{"formula": "ordered In₀.₂Ga₀.₂Al₀.₆Sb", "sg": "No. 160", "case": "As dopant on a Sb site (site 3 of 5), 1 out of 20", "xc": "RS-DDH", "computed widest gap near the Fermi level [eV]": 0.608, "computed gap between filled and empty levels [eV]": 0.608}
{"formula": "HfS₃", "sg": "No. 11", "case": "Ni dopant on a Hf site, 1 out of 8", "xc": "r²SCAN+rVV10", "computed widest gap near the Fermi level [eV]": 0.703, "computed gap between filled and empty levels [eV]": 0.446, "experiment": "undoped HfS3 (P21/m): band gap 1.95 eV"}
{"formula": "HfTeSe4", "sg": "C2/m", "case": "neutral Te vacancy, 36-atom cell", "xc": "r²SCAN+D3(BJ)", "remark": "doubtful: the cell, or its vacuum, may be too small for this result", "computed widest gap near the Fermi level [eV]": 0.786, "computed gap between filled and empty levels [eV]": 0.786}
{"formula": "ordered Mg₀.₅Zn₀.₅S₀.₈₇₅Se₀.₁₂₅", "sg": "No. 156", "case": "neutral Zn vacancy defect (site 3 of 4), 48 atoms per supercell", "xc": "HSE", "computed widest gap near the Fermi level [eV]": 2.733, "computed gap between filled and empty levels [eV]": 0.000, "net spin moment of the cell [μB]": 2, "largest spin moment on one atom [μB]": 0.358}
{"formula": "In₆NP₄As", "sg": "No. 156", "xc": "r²SCAN0", "computed widest gap near the Fermi level [eV]": 0.772, "computed gap between filled and empty levels [eV]": 0.772}
{"formula": "LiBC₂O₄F₂", "sg": "No. 63", "case": "neutral O vacancy defect (site 1 of 2), 40 atoms per supercell", "xc": "B3PW91", "computed widest gap near the Fermi level [eV]": 3.922, "computed gap between filled and empty levels [eV]": 3.922}
{"formula": "Mn₂K₂RbF₇", "sg": "No. 139", "xc": "HSE", "remark": "not the ground state", "computed widest gap near the Fermi level [eV]": 3.982, "computed gap between filled and empty levels [eV]": 3.982, "largest spin moment on one atom [μB]": 4.441}
{"formula": "SrWO4", "sg": "C2/c", "case": "Au substituting for W, 1 in 4", "xc": "GGA-PBEsol", "computed widest gap near the Fermi level [eV]": 1.748, "computed gap between filled and empty levels [eV]": 0.312}